With PBE0, we obtain for ferroelectric LiTaO3 in R3c a formation energy of -2.82 eV per atom. Experiment gives it a formation enthalpy of -1416 kJ/mol (rhombohedral, powder, 298 K, oxide melt solution calorimetry with thermochemical cycle).
Calculations on tetragonal Li2PbGeS4 in I-42m with MS2 yield a calculated band gap of 2.54 eV. Measurements on Li2PbGeS4 (I-42m) find a band gap of 2.41 eV.
Calculations on C15 TaCo2 with revPBE yield a volume of 12.9 Å³ per atom. In experiments on it, the volume is 12.59 Å³/atom (diffraction).
With HSEsol, we obtain for cubic nickel(II) chromite a calculated least direct gap of 3.33 eV. In experiments on NiCr2O4 (Fd-3m), the optical gap is 1.8 eV (spinel, ceramic, 298 K, UV-Vis absorption).